Computed values

| Compound | Symmetry | System | Method | Remark | Result | measured |
|---|---|---|---|---|---|---|
| Sr2CaSbBr3 | P4/mmm | neutral Ca-on-Sr antisite, 28-atom cell | DFT (PBEsol) | - | calculated widest gap in the density of states around EF 1.329 eV; calculated energy gap between occupied and unoccupied states 1.329 eV | - |
| Tl2CdSnCl6 | R3 | In substituting for Sn, 1 in 4 | DFT (PBEsol) | doubtful: this method may have relaxed the cell to another structure than the given one | calculated widest gap in the density of states around EF 0.999 eV | - |
| BaZnO2 | Cmcm | neutral Ba vacancy, 32-atom cell | HISS | - | calculated widest gap in the density of states around EF 3.666 eV; calculated energy gap between occupied and unoccupied states 0.000 eV; total magnetic moment per cell 2 μ_B; maximum atom-resolved spin moment 0.674 μ_B | - |
| 4H-SnS₂ | P6₃mc | Be(Sn) center, substitution level 1/8 | evGW0@r2SCAN | - | calculated widest gap in the density of states around EF 2.363 eV; calculated energy gap between occupied and unoccupied states 2.363 eV | undoped SnS2 (4-layer polytype, P63mc): band gap = 2.22 eV (optical absorption) |
| WO₃ | P4/nmm | vanadium atom occupying a W lattice site, substitution level 1/8 | hybrid DFT (HSE06) | - | calculated widest gap in the density of states around EF 2.128 eV; calculated energy gap between occupied and unoccupied states 0.000 eV | WO3 (P21/c): band gap = 2.7 eV (n-type) |
| SrB2PtO6 | R-3 | Zn substituting for B, 1 in 8 | hybrid DFT (HSE06) | - | calculated widest gap in the density of states around EF 3.123 eV; calculated energy gap between occupied and unoccupied states 0.000 eV; total magnetic moment per cell 1 μ_B; maximum atom-resolved spin moment 0.192 μ_B | - |
| CdZn₇O₈ | Pmm2 | N(O) center (site 1 of 5), substitution level 1/16 | HSEsol | - | calculated widest gap in the density of states around EF 0.624 eV; calculated energy gap between occupied and unoccupied states 0.000 eV; total magnetic moment per cell 1 μ_B; maximum atom-resolved spin moment 0.442 μ_B | - |
| CuBS₂ | I4̄2d | Au(B) center, substitution level 1/8 | hybrid DFT (HSE06) | - | calculated widest gap in the density of states around EF 2.550 eV; calculated energy gap between occupied and unoccupied states 0.000 eV; maximum atom-resolved spin moment 0.000 μ_B | undoped CuBS2 (I-42d): band gap = 3.61 eV (powder, UV-Vis diffuse reflectance) |